C6H6BrClKNO3S (P21/c): theory against experiment

Volume. Calculations give 12.58 Å³/atom with r²SCAN+rVV10. Experiment gives 13.23 Å³/atom (293 K, diffraction).